Computed values

SrSn4 [Cmcm], axes a < c < b / r2SCAN / lattice constant a: 4.607 Å / lattice constant b: 17.544 Å / lattice constant c: 7.180 Å [expt.: a = 4.618, b = 17.372, c = 7.06 Å (293 K, diffraction, on the paper's own axes)]